First-principles data

formula  space group  expt.  theory  volume per atom [Å3/atom]
AgSbTe  #15  -  r2SCAN+rVV10  28.2
Bi13O20  P23  Bi13O20 (I23): volume = 16.32 Å³/atom (diffraction)  r²SCAN  16.7
intermetallic CaSnBi₂  #122  -  r2SCAN+rVV10  38.6
Mg₃Pb₂Ca₂Tl₂Ge₄Se₁₆  #122  -  HSE06  27.4
Ba2Sr4Au3Bi3  I4/mmm  -  r2SCAN+rVV10  32.4
NF₇C  #7  -  r2SCAN+rVV10  12.8
Cd5OS4  I-4m2  -  r²SCAN  23.1
Ga₁₂O₁₇F  #8  -  r²SCAN  10.8
intermetallic Co₂Ni  #139  -  r²SCAN  10.7
magnesium beryllium sulfide Mg₃BeS₄  #121  -  r²SCAN  20.4
Y₂LaCa₃Se₂S₃I₂  #160  -  r2SCAN+rVV10  26.7
niobium rhenium boride Nb₂ReB₂  #127  -  PBEsol  11.8